formula, symmetry, case, theory, remark, highest zone-center phonon [cm⁻¹], expt.
trigonal Cd3ZnS2Te2, No. 156, P = 1.5 GPa, DFT (r2SCAN), without LO-TO splitting, 315, -
stannite Cu2CdSnS4, No. 121, -, DFT (r2SCAN), without LO-TO splitting, 346, -
hexagonal Ti2CSi, No. 194, +0.5% isotropic strain within the (0001) plane, HISS, without LO-TO splitting, 662, -
zinc-blende BP, No. 216, uniaxially strained by +2% along [110], DFT (PBEsol), without LO-TO splitting, 808, "unstrained BP (zinc blende, F-43m): highest zone-centre phonon 794 cm⁻¹ (300 K, Raman scattering)"